Simulation summary

r²SCAN+rVV10 predicts that TiP3N6 (#14) (remark: the magnetic order is undecided) has a site magnetic moment (max.) of 0.77 Bohr magnetons, a volume magnetization μ0M of 0.11 T and an E(lowest non-FM order) − E(FM) of 0.0 meV per magnetic atom. DFT (r2SCAN) gives Mn8Nb3Zr (#8) a site magnetic moment (max.) of 3.09 Bohr magnetons, a volume magnetization μ0M of 0.00 T and a magnitude of the spin polarization at the Fermi level of 0.00 %. DFT (r2SCAN) gives Co2NdGe2 (#139) (remark: 4f moments left out) a site magnetic moment (max.) of 1.09 Bohr magnetons, a volume magnetization μ0M of 0.00 T, a magnitude of the spin polarization at the Fermi level of 0.00 % and an E(lowest non-FM order) − E(FM) of -63 meV per magnetic atom. DFT (r2SCAN) gives Ru4FeTa3 (#55) a site magnetic moment (max.) of 2.21 Bohr magnetons, a volume magnetization μ0M of 0.00 T, a magnitude of the spin polarization at the Fermi level of 0.00 % and an E(lowest non-FM order) − E(FM) of -23 meV per magnetic atom. r²SCAN+rVV10 predicts that Mn3SiSe5 (#2) has a site magnetic moment (max.) of 4.35 Bohr magnetons, a volume magnetization μ0M of 0.00 T and an E(lowest non-FM order) − E(FM) of -137 meV per magnetic atom. DFT (r2SCAN) gives Pd6Co2B (#164) (remark: the magnetic order is undecided) a site magnetic moment (max.) of 2.20 Bohr magnetons, a volume magnetization μ0M of 0.00 T, a magnitude of the spin polarization at the Fermi level of 0.00 % and an E(lowest non-FM order) − E(FM) of -3 meV per magnetic atom. DFT (r2SCAN) predicts that TcNdAsO (#129) (remark: 4f moments left out; the magnetic order is undecided) has a site magnetic moment (max.) of 0.73 Bohr magnetons, a volume magnetization μ0M of 0.13 T, a magnitude of the spin polarization at the Fermi level of 14 % and an E(lowest non-FM order) − E(FM) of 0.0 meV per magnetic atom. r²SCAN+rVV10 gives PdRuFe2P4 (#2) (remark: the magnetic order is undecided) a site magnetic moment (max.) of 0.18 Bohr magnetons, a volume magnetization μ0M of 0.00 T, a magnitude of the spin polarization at the Fermi level of 4 % and an E(lowest non-FM order) − E(FM) of 0.0 meV per magnetic atom. DFT (r2SCAN) gives V4CrRh (P42/mmc) a site magnetic moment (max.) of 1.67 Bohr magnetons, a volume magnetization μ0M of 0.08 T, a magnitude of the spin polarization at the Fermi level of 19 % and an E(lowest non-FM order) − E(FM) of 9 meV per magnetic atom. hybrid DFT (HSE06) predicts that NiBi12O20 (#197) (remark: the magnetic order is undecided) has a site magnetic moment (max.) of 2.07 Bohr magnetons, a volume magnetization μ0M of 0.09 T and an E(lowest non-FM order) − E(FM) of -1 meV per magnetic atom. DFT (r2SCAN) gives RbN (I41/amd) a site magnetic moment (max.) of 0.15 Bohr magnetons, a volume magnetization μ0M of 0.00 T and a magnitude of the spin polarization at the Fermi level of 0.00 %. hybrid DFT (HSE06) gives beta-MnO2 (#136) a site magnetic moment (max.) of 2.53 Bohr magnetons, a volume magnetization μ0M of 0.00 T and an E(lowest non-FM order) − E(FM) of -30 meV per magnetic atom. When MnO2 (P42/mnm) is measured, the ordered moment is 2.34 μB (rutile, for Mn, neutron scattering). DFT (r2SCAN) predicts that Mn2Na3P3 (#51) has a site magnetic moment (max.) of 3.67 Bohr magnetons, a volume magnetization μ0M of 0.00 T and an E(lowest non-FM order) − E(FM) of -444 meV per magnetic atom. r²SCAN+rVV10 predicts that LaScC2 (P21/m) (remark: the magnetic order is undecided) has a site magnetic moment (max.) of 0.08 Bohr magnetons, a volume magnetization μ0M of 0.06 T and a magnitude of the spin polarization at the Fermi level of 30 %. r²SCAN+rVV10 gives BaCr2Te4 (P-1) (remark: the magnetic order is undecided) a site magnetic moment (max.) of 3.18 Bohr magnetons, a volume magnetization μ0M of 0.31 T and an E(lowest non-FM order) − E(FM) of 0.0 meV per magnetic atom. DFT (r2SCAN) predicts that Ga5Cr3Sr (#156) has a site magnetic moment (max.) of 3.50 Bohr magnetons, a volume magnetization μ0M of 0.00 T, a magnitude of the spin polarization at the Fermi level of 0.00 % and an E(lowest non-FM order) − E(FM) of -243 meV per magnetic atom. r²SCAN+U gives Y3MnO6 (Ibca) (remark: the magnetic order is undecided) a site magnetic moment (max.) of 3.35 Bohr magnetons, a volume magnetization μ0M of 0.17 T and an E(lowest non-FM order) − E(FM) of 0.0 meV per magnetic atom. r²SCAN+rVV10 gives NbCo2 (P4/mmm) (remark: the magnetic order is undecided) a site magnetic moment (max.) of 1.86 Bohr magnetons, a volume magnetization μ0M of 0.85 T, a magnitude of the spin polarization at the Fermi level of 24 % and an E(lowest non-FM order) − E(FM) of 0.0 meV per magnetic atom. r²SCAN+rVV10 gives NbMoMn3P5 (P21/m) a site magnetic moment (max.) of 3.23 Bohr magnetons, a volume magnetization μ0M of 0.00 T, a magnitude of the spin polarization at the Fermi level of 0.00 % and an E(lowest non-FM order) − E(FM) of -31 meV per magnetic atom. r²SCAN+U gives Hf2NiSrO6 (#51) a site magnetic moment (max.) of 1.65 Bohr magnetons, a volume magnetization μ0M of 0.00 T and an E(lowest non-FM order) − E(FM) of -99 meV per magnetic atom. r²SCAN+rVV10 gives IrBi2O5 (#15) (remark: the magnetic order is undecided) a site magnetic moment (max.) of 0.26 Bohr magnetons, a volume magnetization μ0M of 0.00 T, a magnitude of the spin polarization at the Fermi level of 0.00 % and an E(lowest non-FM order) − E(FM) of -1 meV per magnetic atom. DFT (r2SCAN) gives Mn3O2Te (#72) a site magnetic moment (max.) of 4.12 Bohr magnetons, a volume magnetization μ0M of 0.00 T and an E(lowest non-FM order) − E(FM) of -190.6 meV per magnetic atom. HSE06+D3 gives RuAuF7 (#11) a site magnetic moment (max.) of 1.59 Bohr magnetons and a volume magnetization μ0M of 0.00 T. DFT (r2SCAN) predicts that Co2VSi (P63/mmc) (remark: the magnetic order is undecided) has a site magnetic moment (max.) of 0.49 Bohr magnetons, a volume magnetization μ0M of 0.00 T, a magnitude of the spin polarization at the Fermi level of 0.00 % and an E(lowest non-FM order) − E(FM) of -3 meV per magnetic atom. r²SCAN+U predicts that InCoBaO4 (#1) has a site magnetic moment (max.) of 2.88 Bohr magnetons, a volume magnetization μ0M of 0.00 T and an E(lowest non-FM order) − E(FM) of -39 meV per magnetic atom. DFT (r2SCAN) gives Sr3GaO2 (C2/m) (remark: the magnetic order is undecided) a site magnetic moment (max.) of 0.03 Bohr magnetons, a volume magnetization μ0M of 0.01 T and a magnitude of the spin polarization at the Fermi level of 12 %. r²SCANh predicts that Li2MnC2O8 (#2) has a site magnetic moment (max.) of 2.56 Bohr magnetons, a volume magnetization μ0M of 0.00 T and an E(lowest non-FM order) − E(FM) of -19 meV per magnetic atom. DFT (r2SCAN) predicts that MoBa3OSe4 (#2) has a site magnetic moment (max.) of 0.17 Bohr magnetons, a volume magnetization μ0M of 0.00 T, a magnitude of the spin polarization at the Fermi level of 0.00 % and an E(lowest non-FM order) − E(FM) of -21 meV per magnetic atom. DFT (r2SCAN) gives VRuYO6 (#66) a site magnetic moment (max.) of 1.04 Bohr magnetons, a volume magnetization μ0M of 0.12 T, a magnitude of the spin polarization at the Fermi level of 41 % and an E(lowest non-FM order) − E(FM) of 174 meV per magnetic atom. r²SCAN+U predicts that Cr4Cu8Ge7O24 (#10) has a site magnetic moment (max.) of 2.42 Bohr magnetons, a volume magnetization μ0M of 0.00 T and an E(lowest non-FM order) − E(FM) of -31 meV per magnetic atom. r²SCAN+U gives VIrO3 (#6) (remark: the magnetic order is undecided) a site magnetic moment (max.) of 0.87 Bohr magnetons, a volume magnetization μ0M of 0.23 T, a magnitude of the spin polarization at the Fermi level of 3 % and an E(lowest non-FM order) − E(FM) of 0.0 meV per magnetic atom. r²SCAN+rVV10 predicts that VPtSbS6 (#11) has a site magnetic moment (max.) of 1.48 Bohr magnetons, a volume magnetization μ0M of 0.00 T and an E(lowest non-FM order) − E(FM) of -96 meV per magnetic atom.